Q: What does BEEF-vdW give for Ca3Ni2O6 (I4/mmm)?
A: The density of states within about 0.4 eV of the Fermi level is 0.364 states/eV per atom, the spin polarisation near the Fermi level is 26.84 % and the largest spin moment on one atom is 0.628 μB.

Q: What does optB88-vdW give for Pb_Ir in calcium iridium oxide Ca5Ir3O12 (#189) (1 out of 6)?
A: The density of states within about 0.4 eV of the Fermi level is 0.558 states/eV per atom.

Q: What does AM05 give for neutral Si_Ge in ordered CoNiGe0.5Si1.5 (#6) (simulation box of 32 atoms)?
A: The density of states within about 0.4 eV of the Fermi level is 0.358 states/eV per atom.

Task: estimate the DFT-PBEsol result for In_Pd in palladium telluride PdTe5 (#10) (1 out of 4).
Answer: density of states within about 0.4 eV of the Fermi level 0.477 states/eV per atom

Task: estimate the optB86b-vdW result for CuAl2-type Fe2B.
Answer: density of states within about 0.4 eV of the Fermi level 0.885 states/eV per atom, spin polarisation near the Fermi level -7.52 % and largest spin moment on one atom 1.705 μB
In experiments on it, the ordered moment is 1.9 μB (tetragonal CuAl2-type, for Fe).

Q: What does DFT-r2SCAN give for Sr4Ir2CoPt intermetallic (#6)?
A: The density of states within about 0.4 eV of the Fermi level is 0.586 states/eV per atom, the spin polarisation near the Fermi level is -30.18 % and the largest spin moment on one atom is 1.666 μB.

Task: estimate the WC result for Si substituting for Cu in infinite-layer SrCuO2 (P4/mmm) (25% Si).
Answer: density of states within about 0.4 eV of the Fermi level 0.493 states/eV per atom

Task: estimate the DFT-r2SCAN result for Sn substituting for Ti (site 2 of 4) in ZrTiN2 (P4mm) (25% Sn).
Answer: density of states within about 0.4 eV of the Fermi level 0.377 states/eV per atom

Q: What does r2SCAN+D4 give for neutral La_i in La2AuGa7 intermetallic (#115) (simulation box of 30 atoms)?
A: The density of states within about 0.4 eV of the Fermi level is 0.338 states/eV per atom.

Task: estimate the AM05 result for CaMgYZn intermetallic (#216).
Answer: density of states within about 0.4 eV of the Fermi level 0.760 states/eV per atom

Q: What does DFT (LDA) give for La4As2TeS (Imma)?
A: The density of states within about 0.4 eV of the Fermi level is 0.350 states/eV per atom.

Task: estimate the DFT-r2SCAN result for TaIrRhZn intermetallic (#119).
Answer: density of states within about 0.4 eV of the Fermi level 0.274 states/eV per atom

Task: estimate the r2SCAN+D3(BJ) result for Cu substituting for Ta (site 2 of 2) in 4Hb-TaSe2 (P63/mmc) (1 in 12).
Answer: density of states within about 0.4 eV of the Fermi level 0.542 states/eV per atom

Q: What does r2SCAN+D3(BJ)-ATM give for Nb_Ta (site 5 of 5) in tantalum tungsten titanium carbide Ta5WTiC7 (#160) (dopant: Nb, 20%)?
A: The density of states within about 0.4 eV of the Fermi level is 0.321 states/eV per atom.

Task: estimate the DFT-PBEsol result for W_Ta (site 3 of 3) in C1 N4 Ta5 (#187) (dopant: W, 20%).
Answer: density of states within about 0.4 eV of the Fermi level 0.232 states/eV per atom

Task: estimate the r2SCAN-L result for Sn substituting for Ga in Pt2Ga2Al (P-3m1) (1 in 18).
Answer: density of states within about 0.4 eV of the Fermi level 0.200 states/eV per atom

Q: What does WC give for La_Y in Mg3Y3Pt2Al intermetallic (#157) (1 out of 9)?
A: The density of states within about 0.4 eV of the Fermi level is 0.683 states/eV per atom.

Task: estimate the optB88-vdW result for neutral v_Ga (site 3 of 3) in Sr2PtZn3Ga4 intermetallic (#115) (simulation box of 30 atoms).
Answer: density of states within about 0.4 eV of the Fermi level 0.441 states/eV per atom

Task: estimate the optB88-vdW result for neutral v_Pd (site 2 of 3) in Ca4RhPd3 intermetallic (#123) (simulation box of 32 atoms).
Answer: density of states within about 0.4 eV of the Fermi level 0.407 states/eV per atom

Q: What does DFT (LDA) give for Cd_Ga in nickel gallium fluoride NiGaF6 (#148) (1 out of 4)?
A: The density of states within about 0.4 eV of the Fermi level is 0.319 states/eV per atom, the spin polarisation near the Fermi level is 40.76 %, the net spin moment of the cell is 3 μB and the largest spin moment on one atom is 0.723 μB.

Q: What does DFT-r2SCAN give for Au5Ag6Sn intermetallic (#71)?
A: The density of states within about 0.4 eV of the Fermi level is 0.272 states/eV per atom.

Task: estimate the DFT-PBEsol result for MnRh2Ga intermetallic (#123).
Answer: density of states within about 0.4 eV of the Fermi level 0.485 states/eV per atom, spin polarisation near the Fermi level 56.84 % and largest spin moment on one atom 3.477 μB

Q: What does optB88-vdW give for a neutral Y vacancy in Y3PtAl3Si2 (P-62m) (27-atom cell)?
A: The density of states within about 0.4 eV of the Fermi level is 0.332 states/eV per atom.

Task: estimate the AM05 result for CoNi3Al4 (Pmmm).
Answer: density of states within about 0.4 eV of the Fermi level 0.509 states/eV per atom